First-principles data

Ba3SSe2 [P-3m1, #164], neutral Se vacancy defect, calculated in a cell of 24 atoms
functional: r2SCAN
remark: doubtful: the moment doesn't fit the electron count, so bands are partly filled on this k-mesh
M_tot per cell: 1.087 μB
largest local magnetic moment (spin contribution): 0.014 μB

Sc4C2SSe [P-6m2], (11-20) surface, 8.6 Å film
functional: r2SCAN
EA: 3.8 eV

NbAs2 [C2/m, #12]
functional: MACE-MPA-0 (machine-learned potential)
V/N: 18 Å3/atom
measured: volume = 18.01 Å³/atom (295 K, diffraction)

VNi [Pnma], Au substituting for Ni (11-fold site), 1 in 16
functional: HSE06
near-Fermi-level density of states (DOS, window half-width ≈ 0.4 eV): 0.604 states/eV per atom

Pt6Zn2Pb3Sb [Pm]
functional: r2SCAN
V/N: 20 Å3/atom

Mg2LaZn4 [I4/mmm, #139]
functional: SevenNet-l3i5 (machine-learned potential)
second-order elastic constant C11: 84.90 GPa
second-order elastic constant C12: 49.21 GPa
second-order elastic constant C13: 32.64 GPa
second-order elastic constant C33: 86.31 GPa
second-order elastic constant C44: -14.49 GPa

TiZnIn2 [P4/mmm, #123]
functional: r2SCAN+SOC
near-Fermi-level density of states (DOS, window half-width ≈ 0.4 eV): 0.363 states/eV per atom

GaSn2Sb (110) surface [I-42d, #122], t_film = 4.5 Å
functional: r2SCAN
calculated bandgap: 0.0 eV

Al4Zr2TiO12 [R-3, #148]
functional: r2SCAN
directionally averaged hole effective mass (harmonic mean): 1.121 m₀
ΔH_mix relative to Al4Ti3O12 (R-3) and Al4Zr3O12 (R-3): 35.34 meV/atom

NiF3 [R-3], (11-20) surface, 4.8 Å film
functional: vdW-DF
remark: doubtful: it includes the strain energy of another functional's geometry
surface energy per unit area: 0.8 J m⁻²

CaO2 (001) surface [Immm, #71], t_film = 13.7 Å
functional: HSEsol
calculated bandgap: 3.9 eV

CsAu2P [Cmcm, #63]
functional: GAM
remark: doubtful: it includes the strain energy of another functional's geometry
formation energy: -0.4 eV per atom

Cu2ZnSnS4 [P-42c, #112]
functional: HSE06
calculated largest eigenvalue gap in the neighborhood of the Fermi level: 1.396 eV
calculated HOMO-LUMO gap: 1.396 eV

Li4UO5 (110) surface [I4/m, #87], t_film = 18.9 Å
functional: PBEsol+SOC
ionization potential (IP): 5.2 eV

perite PbBiO2Cl (110) surface, t_film = 20.4 Å
functional: r2SCAN
ionization potential (IP): 5.6 eV

ordered W0.8Mo0.2S1.2Te0.8, Cl incorporated on the S sublattice (site 2 of 6) in a sheet, 1 of 18 replaced
functional: PET-OMat-S (machine-learned potential)
substitution energy E_sub: 0.5 eV

Pb4SnSe4Te [Cm], Sb substituting for Pb (site 2 of 4), 1 in 12
functional: PBEsol
substitution energy E_sub: 1.2 eV

RbAg3Se2 [P-3m1, #164], neutral interstitial Se, relative to the pure elements, supercell of 36 atoms
functional: PBEsol
remark: doubtful
E_f: 0.8 eV

BaH2TeO2F4 [Pmn21], (100) surface, 12.3 Å film
functional: PBEsol+D3(BJ)
remark: doubtful: it includes the strain energy of another functional's geometry
surface energy per unit area: 0.3 J m⁻²

TaMoSe3Te [Cm, #8], 2D form, 1L
functional: MS-B86bl
ionization potential (IP): 5.1 eV

CdGeTeO6 [P312, #149]
functional: HSE06
formation energy: -1.3 eV per atom

Y2ZrSb3 [I4/mmm, #139]
functional: MACE-MPA-0 (machine-learned potential)
formation energy: -0.9 eV per atom

Zr2AuAl3 [R-3m, #166], neutral Al antisite on the Au site, relative to the pure elements, supercell of 48 atoms
functional: PET-OMAD-S (machine-learned potential)
E_f: 0.6 eV

AlB2-type BaGa2
functional: r2SCAN+D3(BJ)
near-Fermi-level density of states (DOS, window half-width ≈ 0.4 eV): 0.512 states/eV per atom

Nb2MoWS6Se2 [P1]
functional: r2SCAN+rVV10
near-Fermi-level density of states (DOS, window half-width ≈ 0.4 eV): 0.415 states/eV per atom

HfTe [P4/nmm, #129]
functional: r2SCAN+D3(BJ)
a: 3.701 Å
unit cell dimension c: 7.191 Å
mass per unit volume: 10.32 g cm⁻³
average nearest-neighbor distance: 2.928 Å
mean layer spacing: 7.191 Å

ordered Rb2Se0.25S0.25Te0.5 [P2/m, #10]
functional: r2SCAN
electron effective mass m*: 0.33 m₀

Ga2AlB2P5 [Cm, #8]
functional: r2SCAN
average nearest-neighbor distance around Al (CN = 4): 2.335 Å
average nearest-neighbor distance around B (CN = 4): 2.043 Å

HfAu2Zn, (110)-cut slab, ~9 Å thick, outermost Hf replaced by Sc
functional: HSE06
work function Φ: 4.0 eV

ordered Mg0.2Zn0.8Se0.8Te0.2 (010) surface [Cm, #8], t_film = 6.1 Å
functional: r2SCAN
surface energy per unit area: 0.4 J m⁻²

Cu2ZrTe3 (001) surface [C2/m, #12], t_film = 14.3 Å
functional: r2SCAN
average nearest-neighbor distance: 2.599 Å
geometric slab thickness excluding atomic radii: 12.72 Å
shortest interatomic distance: 2.544 Å

Ti3TaNb [C2/m, #12]
functional: HISS
calculated bandgap: 0.0 eV